First-principles data

rock salt NaCl (110) in Fm-3m, No. 225, film 15.8 angstroms in thickness by HSEsol => theoretical band gap 5.66 eV; vs expt.: bulk NaCl (Fm-3m): band gap = 8.6 eV (298 K)
ordered YIn0.5Ga0.5AlN3 in P1, No. 1 by GGA-PBE => theoretical band gap 2.29 eV
NaTl in Pm-3m, No. 221 by vdW-DF2 => theoretical band gap 0.00 eV
InBP2 (11-20) in R3m, No. 160, film 3.6 angstroms in thickness by optB86b-vdW => theoretical band gap 1.19 eV
GeSn2N4 in P2_1/m, No. 11 by HSEsol => theoretical band gap 1.84 eV
LiBaBi in P-62m, No. 189 by HSE06@PBE => theoretical band gap 1.04 eV
cubic SrHfO3 by WC => theoretical band gap 3.74 eV; vs expt.: band gap = 6.1 eV (cubic perovskite)
NaSbTe2 (11-20) in R-3m, No. 166, film 10.9 angstroms in thickness by PBE0@PBE => theoretical band gap 1.56 eV; vs expt.: bulk NaSbTe2 (alloy, Fm-3m): band gap = 0.47 eV
Co3NiCu2 in C2/m, No. 12 by GGA-PBE => theoretical band gap 0.00 eV
In4O3Te3 (010) in Cm, No. 8, film 6.3 angstroms in thickness by r²SCAN => theoretical band gap 0.97 eV
Ni2AuBi (110) in Fm-3m, No. 225, film 4.4 angstroms in thickness by GGA-PBEsol => theoretical band gap 0.00 eV
ordered InAs0.5Sb0.5 (100) in Pmn2_1, No. 31, film 9.1 angstroms in thickness by GGA-PBE => theoretical band gap 0.73 eV; vs expt.: InAs0.5Sb0.5 (alloy, zinc blende, F-43m): band gap = 0.11 eV (film, 5 K, magneto-infrared transmission)
ferroelectric LiNbO3 in R3c, (11-20) surface, 5.2 Å film by GGA-PBE => theoretical band gap 3.40 eV; vs expt.: bulk LiNbO3 (R3c): optical gap = 3.91 eV (UV absorption edge at an absorption coefficient of 20 cm-1)
anti-CdCl2-type Cs2O by TPSS => theoretical band gap 1.22 eV; vs expt.: band gap = 2.0 eV
InTe in P-6m2, No. 187, 2D slab, 3 layers thick by r2SCAN+D3(BJ) => theoretical band gap 1.22 eV; vs expt.: InTe (P63/mmc): band gap = 2.1 eV (film, 1 layer, scanning tunnelling spectroscopy)
Li4NF (001) in I4_1/a, No. 88, film 7.4 angstroms in thickness by HSE => theoretical band gap 1.56 eV